Simulation summary

Within OFR2, Mo2VSi3C6 [P3m1] (remark: doubtful: it includes the strain energy of another functional's geometry) is found to have an energy of formation of 0.1 eV per atom.

Within HSE, WO3 [P63] is found to have a density of 7.957 g/cm³, a lattice constant a of 4.937 Å and a lattice constant c of 4.585 Å. Experimentally, WO3 (P21/c) has a density of 7.1369 g/cm³ (specific gravity).

IrAlTa3Zr3 [R32] (2 + 2 superlattice) was studied in r²SCAN, where its density of states within about 0.4 eV of the Fermi level equals 0.765 states/eV per atom.

Within HSE, LaCmBr3Cl3 [P-6] (1 + 1 superlattice) is found to have a largest spin moment on one atom of 6.788 μB.

Within GGA-PBEsol, xenotime-type dysprosium arsenate is found to have a density of 6.320 g/cm³, a mean distance to the nearest neighbour of 1.807 Å, a lattice constant a of 7.078 Å and a lattice constant c of 6.323 Å. Measurements on it find a = 7.063, c = 6.304 Å (diffraction).

rock-salt hafnium nitride was studied in rev-vdW-DF2, where its density of states within about 0.4 eV of the Fermi level equals 0.298 states/eV per atom.

Within MACE-MPA-0 (machine-learned potential), MoWV8 [P4/n] (2 + 2 superlattice) is found to have a shear modulus (Hill average) of 46.36 GPa, a Young's modulus (Hill average) of 129.4 GPa, a Poisson's ratio (Hill average) of 0.396, a longitudinal speed of sound in a polycrystal of 5.732 km/s, a transverse speed of sound in a polycrystal of 2.377 km/s and an elastic Debye temperature of 332.9 K.

Within r²SCAN, wurtzite gallium arsenide [P63mc] is found to have a volume of 23 Å³ per atom. As measured, GaAs (F-43m) has a volume of 22.59 Å³/atom (diffraction).

Fe7ZrHf [Cm] (1 + 1 superlattice) was studied in GGA-PBEsol, where its mean distance from Zr to its 16 nearest neighbours equals 2.873 Å and its mean distance from Hf to its 16 nearest neighbours equals 2.870 Å.

Within HSE, Cd2Pd3Ni3 [P-6m2] (1 + 1 superlattice) is found to have a net moment of 0.4 μB per atom.

AlInSc2N4 [Pm] was studied in DD-r2SCANH, where its computed band gap equals 3.3 eV.

A 2D form of MgCaSbI (two layers, turned 180°, I over I) was studied in rVV10, where its ionization potential equals 5.3 eV.

Ga2Ru2Cr [I4/mmm] was studied in mBEEF, where its net moment equals 0.4 μB per atom.

Sr2BaTeSeS [P1] (2 + 2 superlattice) was studied in GGA-PBEsol, where its energy of formation equals -2.0 eV per atom.

Nb2AlGa [I-4m2] (1 + 1 superlattice) was studied in PET-OMat-S (machine-learned potential), where its energy of formation equals -0.3 eV per atom.

Within GGA-PBEsol, AlRuFeP [Pmm2] (2 + 2 superlattice) is found to have a density of 6.921 g/cm³, a mean distance to the nearest neighbour of 2.343 Å, a lattice constant a of 2.880 Å, a lattice constant b of 5.039 Å, a lattice constant c of 14.21 Å and a mean distance from P to its 8 nearest neighbours of 2.372 Å.

Within LDA, MoNbSe4 [R3m] (1 + 1 superlattice) is found to have a volume of 20 Å³ per atom.

Within HSE, SnGaBaH [P3m1] is found to have a volume of 24 Å³ per atom.

Within PET-OMat-S (machine-learned potential), Ni2Cu2RhTi [Imm2] (1 + 1 superlattice) is found to have a shear modulus (Hill average) of 78.97 GPa, a Young's modulus (Hill average) of 207.3 GPa, a highest zone-centre vibration of the computed cell of 411.3 cm⁻¹, a Poisson's ratio (Hill average) of 0.313, a longitudinal speed of sound in a polycrystal of 5.737 km/s and a transverse speed of sound in a polycrystal of 2.994 km/s.

Within WC, PdPtFe2SiGe [P4mm] (1 + 1 superlattice) is found to have a volume of 13 Å³ per atom.

Within GGA-PBEsol, Cr3Si-type PtNb3 is found to have a density of states within about 0.4 eV of the Fermi level of 1.083 states/eV per atom.

Within HSE06+D3, 2H-SnS2 [P-3m1] is found to have a computed band gap of 2.5 eV. In the lab, it shows a band gap of 2.2 eV (298 K, direct).

Within rSCAN, Ni3PdGe2 [P4mm] (remark: doubtful: it includes the strain energy of another functional's geometry) is found to have an energy of formation of -0.3 eV per atom.

Within HSE, PdCuHf2 [P21/m] (4 + 4 superlattice) is found to have an energy of formation of -0.5 eV per atom.

Within r2SCAN-L, InCuPd3 [C2/c] is found to have a density of states within about 0.4 eV of the Fermi level of 0.397 states/eV per atom.

full-Heusler Co2MnGe was studied in LDA, where its computed band gap equals 0.0 eV. Measurements on it find a band gap of 0 eV (L21 Heusler, metallic, no gap).

Within rVV10, ScCoBC [Pmm2] (1 + 1 superlattice) is found to have a density of states within about 0.4 eV of the Fermi level of 0.559 states/eV per atom.

Within GGA-PBEsol, VBi2SbO8 [I-4] (1 + 1 superlattice) is found to have an energy of formation of -1.6 eV per atom.

GaIn3PtPd [Cmme] (1 + 1 superlattice) was studied in LDA, where its computed band gap equals 0.0 eV.

alpha2-trititanium aluminide was studied in r²SCAN, where its energy of formation equals -0.3 eV per atom. Experiment gives it a formation enthalpy of -101.2 kJ/mol (from fcc Al and alpha-Ti).

Mg4ZnSiAl4 [Pmmm] (1 + 1 superlattice) was studied in MS0 (remark: doubtful), where its density of states within about 0.4 eV of the Fermi level equals 0.357 states/eV per atom.

HfTaO4 [P2/m] was studied in RPA@r2SCAN, where its energy of formation equals -2.9 eV per atom.